{"formula": "monoclinic SnGeSi4", "sg": "Cm", "case": "+0.8% axial strain in the [100] direction", "xc": "GFN1-xTB (tight binding)", "average volume per atom [A^3/atom]": 25.8}
{"formula": "monoclinic Ti2HfMoC4", "sg": "C2/m", "case": "+1.2% axial strain in the [010] direction", "xc": "DFT-r2SCAN", "average volume per atom [A^3/atom]": 10.8}
{"formula": "monoclinic Mg3Zn3SSe5", "sg": "Cm", "case": "(001)-plane biaxial strain: +1.5%", "xc": "DFT-r2SCAN", "average volume per atom [A^3/atom]": 24.3}
{"formula": "Mo", "sg": "Im-3m", "case": "+1.6% biaxial strain in the (001) plane", "xc": "PET-OMAD-S (machine-learned potential)", "average volume per atom [A^3/atom]": 15.6, "experimental value": "unstrained Mo (Im-3m): volume = 15.57 Å³/atom (diffraction)"}
{"formula": "monoclinic MgScGaSnN4", "sg": "Pm", "xc": "PET-OMat-S (machine-learned potential)", "average volume per atom [A^3/atom]": 13.8}
{"formula": "HfZrS4", "sg": "P4/nbm", "xc": "DFT-PBEsol", "average volume per atom [A^3/atom]": 19.9}
{"formula": "tetragonal GaAlSb2", "sg": "P-4m2", "xc": "PET-OMAD-S (machine-learned potential)", "average volume per atom [A^3/atom]": 28.8}
{"formula": "CuGaO2", "sg": "Cmc21", "xc": "rev-vdW-DF2", "average volume per atom [A^3/atom]": 11.7, "experimental value": "CuGaO2 (R-3m): volume = 11.32 Å³/atom (diffraction)"}
{"formula": "TiTaMoSi6", "sg": "P2", "xc": "DFT-PBEsol", "average volume per atom [A^3/atom]": 13.8}
{"formula": "cubic K2NaAlF6", "sg": "Fm-3m", "case": "(111)-plane biaxial strain: +1.5%", "xc": "DFT-PBE", "average volume per atom [A^3/atom]": 14.4, "experimental value": "unstrained K2NaAlF6 (Fm-3m): volume = 13.36 Å³/atom (diffraction)"}
{"formula": "AgLiNb2O6", "sg": "R3", "xc": "optB88-vdW", "average volume per atom [A^3/atom]": 11.9}
{"formula": "orthorhombic Mg2ScTa", "sg": "Pmm2", "case": "(001)-plane biaxial strain: +0.8%", "xc": "PET-OMat-S (machine-learned potential)", "average volume per atom [A^3/atom]": 21.1}
{"formula": "tetragonal Hf2Ag", "sg": "I4/mmm", "case": "at 6 GPa", "xc": "MACE-MPA-0 (machine-learned potential)", "average volume per atom [A^3/atom]": 19.7}
{"formula": "alpha-Ti", "case": "at 2 GPa", "xc": "optB88-vdW", "average volume per atom [A^3/atom]": 16.8, "experimental value": "Ti (P63/mmc) at ambient pressure: volume = 17.64 Å³/atom (diffraction)"}
{"formula": "monoclinic Sn2Ge3Te5", "sg": "Cm", "xc": "PET-MAD-S 1.6 (machine-learned potential)", "average volume per atom [A^3/atom]": 30.0}
{"formula": "cubic Zn3P2", "sg": "Pn-3m", "xc": "PBE+D3", "average volume per atom [A^3/atom]": 18.0, "experimental value": "Zn3P2 (P42/nmc): volume = 18.59 Å³/atom (diffraction)"}
{"formula": "monoclinic TiNb2TaC4", "sg": "P2/m", "case": "(100)-plane biaxial strain: +1.2%", "xc": "PET-OMat-S (machine-learned potential)", "average volume per atom [A^3/atom]": 11.3}
{"formula": "rhombohedral ZrW3TiC5", "sg": "R3m", "case": "at 12 GPa", "xc": "DFT-PBEsol", "average volume per atom [A^3/atom]": 10.3}
{"formula": "orthorhombic PbSnSTe", "sg": "Amm2", "xc": "rev-vdW-DF2", "average volume per atom [A^3/atom]": 29.4}
{"formula": "rhombohedral LuScO3", "sg": "R3m", "case": "-1.5% axial strain in the [0001] direction", "xc": "PET-OMat-S (machine-learned potential)", "average volume per atom [A^3/atom]": 13.1}
{"formula": "rocksalt LaAs", "sg": "Fm-3m", "case": "+1% axial strain in the [111] direction", "xc": "DFT-PBEsol", "average volume per atom [A^3/atom]": 28.6, "experimental value": "unstrained LaAs (Fm-3m): volume = 29.09 Å³/atom (diffraction)"}
{"formula": "CsCl-type YZn", "xc": "DFT-r2SCAN", "average volume per atom [A^3/atom]": 22.6, "experimental value": "volume = 22.56 Å³/atom (diffraction)"}
{"formula": "cubic CoSi", "sg": "F-43m", "xc": "DFT-r2SCAN", "average volume per atom [A^3/atom]": 16.1}
{"formula": "monoclinic MnFeCo2Ni4", "sg": "C2/m", "case": "-2.4% axial strain in the [001] direction", "xc": "MEAM (force field)", "average volume per atom [A^3/atom]": 11.2}
{"formula": "NbWMo2", "sg": "P2/m", "xc": "DFT-PBE", "average volume per atom [A^3/atom]": 16.4}
{"formula": "Al3InN4", "sg": "P63mc", "case": "+2% biaxial strain in the (0001) plane", "xc": "PET-OMat-S (machine-learned potential)", "average volume per atom [A^3/atom]": 12.2}
{"formula": "chalcopyrite ZnSiAs2", "case": "(001)-plane biaxial strain: -3%", "xc": "DFT-PBEsol", "average volume per atom [A^3/atom]": 20.7}
{"formula": "WMoN2", "sg": "P3m1", "case": "P3m1 order with 12% unlike pairs", "xc": "PET-OMat-S (machine-learned potential)", "average volume per atom [A^3/atom]": 10.2}
{"formula": "B2 RhAl", "xc": "DFT-PBE", "average volume per atom [A^3/atom]": 13.6}
{"formula": "rhombohedral SnTiC2", "sg": "R-3m", "case": "at 1.5 GPa", "xc": "SevenNet-l3i5 (machine-learned potential)", "average volume per atom [A^3/atom]": 11.7}
{"formula": "monoclinic Al13Os4", "sg": "C2/m", "case": "-0.75% axial strain in the [100] direction", "xc": "PET-OMat-S (machine-learned potential)", "average volume per atom [A^3/atom]": 15.5}
{"formula": "K3Ta2NbSe9", "sg": "P4/mmm", "xc": "r²SCAN+D3(BJ)-ATM", "average volume per atom [A^3/atom]": 26.0}